| Crystal | Space group | System | Method | Remark | Result | measured |
|---|---|---|---|---|---|---|
| V3MoN2 | P3m1 | - | DFT (r2SCAN) | - | computed band-gap energy 0.00 eV | - |
| KCN | R3m | at 20 GPa | MACE-MPA-0+D3(BJ) (machine-learned potential) | - | atomic volume 13.5 Å3/atom | - |
| Cs2KSnOF5 | I4mm | - | r2SCAN+rVV10 | - | computed direct band gap 3.571 eV | - |
| C8H18N2O4 | C2/m | at 1 GPa | r2SCAN+D3(BJ) | without LO-TO splitting | top zone-centre optical mode 3148 cm-1 | - |
| A15 Nb3Sn | Pm-3n | -2% biaxial strain in the (110) plane | DFT (PBEsol) | - | atomic volume 17.9 Å3/atom | unstrained Nb3Sn (Pm-3n): volume 18.42 Å³/atom (diffraction) |
| Ti2AlN | P63/mmc | - | DFT (PBEsol) | - | DOS near EF (about ±0.2 eV) 0.456 states/eV per atom | - |
| cobalt nickel silicide CoNiSi2 | Pmn21 | sheared by +5.4% between the [010] and [001] axes | DFT (PBEsol) | - | DOS near EF (about ±0.4 eV) 0.421 states/eV per atom; strain energy 15.76 meV per atom; σ_shear 8.034 GPa | - |
| InI3 | - | sheet | HSEsol | - | me* 1.31 m_0 | - |
| calcium gallium germanide Ca5Ga4Ge | P4/mmm | - | HISS+SOC | - | computed band-gap energy 0.00 eV | - |
| barium molybdenum oxide BaMoO4 | I41/a | at 16 GPa | SCAN | - | computed band-gap energy 4.28 eV | BaMoO4 (scheelite, I41/a) at ambient pressure: optical gap 4.47 eV (powder, ball-milled 30 min at 850 rpm, crystallite size 27 nm, UV-Vis absorption) |
| silver indium bismuth antimonide Ag6In2BiSb | P-6m2 | - | DFT (r2SCAN) | - | atomic volume 23.0 Å3/atom | - |
| Pb4GeS5 | I4 | - | optB88-vdW | - | harmonic mean of the directional hole effective masses 0.269 m_0 | - |
| Zr4VC3N2 | R-3m | - | DFT (PBEsol) | - | DOS near EF (about ±0.2 eV) 0.263 states/eV per atom | - |
| Ba4AsTe3 | Pm-3m | - | PET-MAD-S 1.6 (machine-learned potential) | - | VRH shear modulus G 19.22 GPa; Young's modulus E in the Hill approximation 48.26 GPa; second-order elastic constant C11 76.87 GPa; second-order elastic constant C12 10.92 GPa; second-order elastic constant C44 13.18 GPa; Poisson's ratio (Voigt–Reuss–Hill average) 0.256 | - |
| magnesium scandium aluminum telluride MgScAlTe4 | I-4 | uniaxially strained by +0.5% along [110] | GLLB-SC | doubtful | harmonic mean of the directional hole effective masses 1.035 m_0 | - |
| C10H22MnN4O16P4 | P-1 | - | mBJ | - | largest on-site spin moment 4.610 μ_B | - |
| Nb2SiC | P63/mmc | - | rSCAN | doubtful: it includes the strain energy of another functional's geometry | formation energy from the elements -0.67 eV atom⁻¹ | - |
| Ta5WCo6 | Immm | - | SevenNet-l3i5 (machine-learned potential) | - | atomic volume 14.2 Å3/atom | - |
| C4H8I4Sn | P-421c | at 1.5 GPa | HSE06+D3(BJ) | - | computed band-gap energy 4.08 eV | - |
| Ti2MoPd | P4/mmm | - | MS1 | - | formation energy from the elements -0.47 eV atom⁻¹ | - |
| ordered Ta0.5Nb0.5S2 | P-3m1 | - | HSE06+D3(BJ) | - | computed band-gap energy 0.00 eV | - |
| Co3PtAl2 intermetallic | Cm | - | DFT (PBEsol) | - | DOS near EF (about ±0.2 eV) 1.004 states/eV per atom; spin polarization around the Fermi energy -35.93 %; largest on-site spin moment 1.077 μ_B | - |
| europium cobalt ruthenium silicide Eu2Co3RuSi4 | C222 | uniaxially strained by +3% along [010] | DFT (PBEsol) | - | computed band-gap energy 0.00 eV | - |
| barium calcium hafnium oxide Ba3CaHf2O8 | P-3m1 | - | M05-2X | - | computed band-gap energy 8.13 eV | - |
| scandium oxide Sc2O3 | Pbca | (100) in-plane biaxial strain of +2.4% | DFT (r2SCAN) | - | atomic volume 11.8 Å3/atom | unstrained Sc2O3 (Ia-3): volume 11.92 Å³/atom (diffraction) |
| Tl2NbBr4I2 | I4/mmm | - | DFT (PBEsol) | - | formation energy from the elements -0.88 eV atom⁻¹ | - |
| Cs4K2SbP | P-6m2 | - | r2SCAN0 | - | computed direct band gap 1.641 eV | - |
| tungsten arsenide WAs | P4/nmm | same cell size and shape as WSi | DFT (r2SCAN) | - | DOS near EF (about ±0.2 eV) 0.386 states/eV per atom; ⟨vF⟩ 7.269 10⁵ m/s; Poisson's ratio (Voigt–Reuss–Hill average) 0.286; longitudinal sound velocity vl (polycrystalline) 6.049 km/s; S-wave velocity of the polycrystalline material 3.313 km/s; θD from the mean sound velocity 456.1 K | - |
| Mg2TiSiN4 | Pmc21 | - | hybrid DFT (HSE06) | - | density 3.310 g/cc; average nearest-neighbor distance 1.859 Å; lattice parameter a 6.396 Å; lattice parameter b 5.703 Å; c-axis length 4.967 Å | - |
| KCu2PO4 | I-42m | - | DFT (r2SCAN) | - | atomic volume 12.1 Å3/atom | - |
| NiIrPt4Al8 intermetallic | P2/m | - | PET-OMat-S (machine-learned potential) | - | lowest optical phonon frequency at Γ (imaginary shown as negative) 75.70 cm-1 | - |
| Zr10CrW intermetallic | P-1 | (001) in-plane biaxial strain of -0.8% | DFT (r2SCAN) | doubtful: the result may have an error that comes from the set-up or the analysis | longest Zr bond length in the first coordination shell 3.735 Å | - |